PBE predicts that Mo₂Se₈TaW in Pmm2 (+2% equibiaxial strain in (010)) has a computed bandgap of 0.00 eV.

Measurements on SZn (F-43m) find a band gap of 3.6 eV (sphalerite). GLLB-SC gives zinc-blende SZn in F-43m a computed bandgap of 3.46 eV.

GW (G0W0@PBE) predicts that α-CsI₃Pb has a computed bandgap of 2.16 eV.

PBE gives FeMn₂Te₃ in R32 (-0.75% equibiaxial strain in (0001)) a computed bandgap of 0.00 eV.

LDA predicts that S₈Se₂Sn₄Zr in P3m1 (+1% equibiaxial strain in (0001)) has a computed bandgap of 0.61 eV.

GW (G0W0@LDA) predicts that SrGaSiH in P3m1 has a computed bandgap of 0.94 eV.

PBEsol gives Al₃InO₆ in R3 (+0.8% equibiaxial strain in (0001)) a computed bandgap of 3.52 eV.

HSE06@PBE predicts that S₃SeW₂ in P3m1 (+3% strain along [11-20], no Poisson relaxation) has a computed bandgap of 1.25 eV.

HSE06 predicts that C₂GaNb in P6₃mc (in the GaVC₂ lattice) has a computed bandgap of 0.55 eV.

In the lab, SrHfO3 (Pnma) shows a band gap of 6.1 eV (film, spectroscopic ellipsometry). PBEsol predicts that SrHfO3 in Pnma (+2.4% biaxial strain in the (001) plane) has a computed bandgap of 4.03 eV.

GLLB-SC gives Ge₂N₄Si in Pm (-2% strain applied along the [010] axis) a computed bandgap of 5.01 eV.

HSEsol gives BiO₆Pb₂Ta in Pmm2 a computed bandgap of 2.22 eV.

PBE gives MoO₆W in Fm-3m (-0.5% strain applied along the [111] axis) a computed bandgap of 0.22 eV.

PBE0 gives AlAsInP in P3m1 a computed bandgap of 2.26 eV.

GFN1-xTB (tight binding) predicts that C₄GeSi₉ in Cm (+1% equibiaxial strain in (100)) has a computed bandgap of 0.00 eV.

Experiment gives Ga4PAs3 (alloy, F-43m) a band gap of 1.72 eV (film, photoluminescence). LDA gives Ga4PAs3 in Cm a computed bandgap of 0.60 eV.